DFT results

formula	symmetry	system	functional	remark	result	experiment
ordered Ga0.75Al0.25N	No. 38	+1% uniaxial deformation along [010]	GFN1-xTB (tight binding)	-	strain energy 0.570 meV/atom; uniaxial stress (tension positive) 1.415 GPa	-
B2 AuZn	No. 221	under biaxial strain of +2% in the (001) plane	PBEsol	-	atomic volume 15.4 Å^3/atom	unstrained AuZn (Pm-3m): volume 16.23 Å³/atom (diffraction)
baddeleyite-type TaNO	-	-3.6% uniaxial deformation along [001]	PBE	doubtful	mh* (harmonic average over directions) 1.226 m_e	-
L12 VPt3	-	-	PBEsol	-	magnetic moment 0.31 μ_B/atom	saturation moment per atom 0.025 μB (4.2 K, high-field magnetization to 150 kOe)
Ti2MoS4Se2	-	2D slab	PBEsol	doubtful	VBM depth below vacuum 6.13 eV	-
AuSb	-	2D slab, lattice fixed to that of InSb	PBE	-	density of states within about 0.2 eV of the Fermi energy 0.814 states/eV per atom	-
PbSi5N8	No. 216	-	PBEsol	-	atomic volume 9.3 Å^3/atom	-
CaGe2	No. 164	-	MACE-MPA-0 (machine-learned potential)	-	elastic-constant Debye temperature TD 290.3 K	-